Crystal; Space group; System; Functional; Volume [Å³ per atom]; experiment
La3YTi4O12; No. 229; -; DFT-PBEsol; 11.8; -
KLuS2; R-3m; -; DFT (LDA); 23.0; volume = 24.61 Å³/atom (301 K, diffraction)
Hf3GeO8; P-4m2; -; DFT-PBE; 11.2; -
IrCu2; No. 164; -4.5% biaxial strain in the (0001) plane; CHGNet 0.3.0 (machine-learned potential); 12.5; -
Ti4AlN3; No. 194; +1% biaxial strain in the (0001) plane; PET-MAD-S 1.6 (machine-learned potential); 11.5; unstrained Ti4AlN3 (P63/mmc): volume = 11.33 Å³/atom (diffraction)
ordered In0.6Al0.4As; No. 8; +1.5% biaxial strain in the (001) plane; SevenNet-0 (machine-learned potential); 27.4; -
KYHf2O6; No. 38; -; revPBE; 14.3; -
Ru8CuAl7; I4/mmm; +1% biaxial strain in the (001) plane; DFT-PBEsol; 13.2; -
WMoSe4; P-6m2; +1.6% biaxial strain in the (0001) plane; DFT (LDA); 19.9; -
ordered PtGe0.5Si0.5; No. 51; -; DFT-r2SCAN; 15.3; -
InBSb2; No. 156; +0.8% biaxial strain in the (11-20) plane; MACE-MPA-0 (machine-learned potential); 26.4; -
Co2NiPtCu4; P4mm; -; EAM (force field); 11.8; -
rock-salt TiN; Fm-3m; -; SCAN; 9.5; volume = 9.49 Å³/atom (diffraction)
HfSn3O6; No. 123; -; optB88-vdW; 14.1; -
Cd5ZnSe6; No. 164; -; DFT-PBEsol; 21.5; -
FeCoNi2B4; No. 25; -; DFT-PBE; 8.0; -
HfTaNb2N4; No. 10; at 2.5 GPa; DFT (LDA); 10.4; -
HfWVC3; No. 164; at 15 GPa; PET-MAD-S 1.6 (machine-learned potential); 10.0; -
GdYGe2; Amm2; +0.5% biaxial strain in the (100) plane; PET-OMat-S (machine-learned potential); 23.6; -
CuGaAsCl; I212121; at 8 GPa; DFT-PBE; 19.8; -
Sc3Al2N5; C2/m; -; MACE-MPA-0 (machine-learned potential); 10.3; -
cubic perovskite yttrium monoaluminate; -; at 5 GPa; DFT (LDA); 9.5; YAlO3 (P63/mmc) at ambient pressure: volume = 12.34 Å³/atom (diffraction)
YNb; No. 166; -; DFT-PBE; 23.4; -
WMoO6; P4mm; -; DFT-r2SCAN; 14.0; -